Pt2SnS2TeSe3 in Cm, No. 8 by LDA (remark: doubtful: it includes the strain energy of another functional's geometry) => ΔE_mix vs. C2/m SnPt2S2Se4 and C2/m SnPt2S2Te4 -4.356 meV per atom
PdCuSbO in P4/nmm by r2SCAN => atomic volume 18.2 A^3/atom
Hf2RuN3 in Immm by HISS => calculated band gap 0.00 eV
2H delafossite AlAgO2 by PBEsol => calculated band gap 1.57 eV; vs experiment: AlAgO2 (β, cristobalite type): band gap 2.83 eV
Mo2RuNb in F-43m, No. 216 by LDA (remark: doubtful) => mean magnitude of the group velocity on the Fermi surface 3.352 10⁵ m/s
Al4GaInN5As in Cm, No. 8 by PET-OMat-S (machine-learned potential) => atomic volume 13.2 A^3/atom
CoRuZrSc in F-43m, No. 216 by PET-OMat-S (machine-learned potential) => atomic volume 16.4 A^3/atom
ordered Cd0.8Mg0.2S0.8Se0.2 in R3m, No. 160 by PBEsol => calculated band gap 0.82 eV
ordered Mg0.6Hg0.4S0.2Se0.8 in R3m, No. 160 by BEEF-vdW => formation energy per atom -0.83 eV per atom
BiY2Te in R-3m, No. 166 by HSE06 => atomic volume 30.1 A^3/atom
W4MoTa3 in P4/mmm, No. 123 by optB88-vdW (remark: doubtful: it includes the strain energy of another functional's geometry) => formation energy per atom -0.10 eV per atom
SrO in P63/mmc, started as P63/mmc by r2SCAN+D3(BJ) => atomic volume 20.1 A^3/atom; vs experiment: SrO (Fm-3m): volume 17.18 Å³/atom (diffraction)